orthorhombic NiTaGe2Si2 (space group F222), in the VNiGe2Si2 lattice; DFT-LDA; mean density of states in a window of roughly ±0.2 eV centred on EF: 0.572 states/eV per atom
B19 AuTi; DFT (PBEsol); mean density of states in a window of roughly ±0.2 eV centred on EF: 0.961 states/eV per atom; average electron speed at the Fermi level: 2.847 10⁵ m/s; spin polarization near the Fermi level: 19.90 %; largest atomic spin magnetic moment: 0.520 μB; vs experiment: ordered moment 0.15 μB (orthorhombic Pmma, for Ti, neutron diffraction)
tetragonal Ni2B (space group I4/mcm); DFT (PBE); mean density of states in a window of roughly ±0.2 eV centred on EF: 0.633 states/eV per atom
cubic Sn3ScSi4 (space group Pm-3m), (001) plane strained biaxially by +1.5%, remaining dimensions unchanged; DFT (PBE); mean density of states in a window of roughly ±0.2 eV centred on EF: 0.623 states/eV per atom; E_strain: 4.606 meV per atom; mean biaxial stress (tension positive): 2.280 GPa
Pd4S (space group P-421c); AM05; mean density of states in a window of roughly ±0.2 eV centred on EF: 0.541 states/eV per atom
trigonal Pt2TiSe6 (space group P-3m1), -1.2% axial strain in the [1-100] direction; GFN1-xTB (tight binding); mean density of states in a window of roughly ±0.2 eV centred on EF: 1.033 states/eV per atom; E_strain: -8.092 meV per atom; uniaxial tensile stress (negative in compression): -3.156 GPa
monoclinic TiZrGe2Si2 (space group C2), (001) plane strained biaxially by +3%, remaining dimensions unchanged; r2SCAN meta-GGA; mean density of states in a window of roughly ±0.2 eV centred on EF: 0.338 states/eV per atom; E_strain: 23.42 meV per atom; mean biaxial stress (tension positive): 7.242 GPa
cubic SnHgLi2 (space group F-43m); DFT (PBEsol) (remark: doubtful); mean density of states in a window of roughly ±0.2 eV centred on EF: 0.115 states/eV per atom; orientationally averaged unscreened plasma frequency: 3.547 eV
monoclinic SnInAg (space group Cm), biaxially strained by -1% in the (010) plane; DFT (PBE); mean density of states in a window of roughly ±0.2 eV centred on EF: 0.419 states/eV per atom; mean biaxial stress (tension positive): -0.693 GPa
hexagonal Co2SeS (space group P-6m2); DFT (PBE); mean density of states in a window of roughly ±0.2 eV centred on EF: 0.928 states/eV per atom; average electron speed at the Fermi level: 2.627 10⁵ m/s
Ag3AuCu2Sn2 (space group Amm2), -0.75% biaxial strain in the (001) plane; rSCAN; mean density of states in a window of roughly ±0.2 eV centred on EF: 0.258 states/eV per atom; mean biaxial stress (tension positive): -0.571 GPa
monoclinic NbTi3B4 (space group Pm), biaxially strained by -3.6% in the (010) plane; DFT (PBE); mean density of states in a window of roughly ±0.2 eV centred on EF: 0.460 states/eV per atom; E_strain: 49.27 meV per atom; mean biaxial stress (tension positive): -21.24 GPa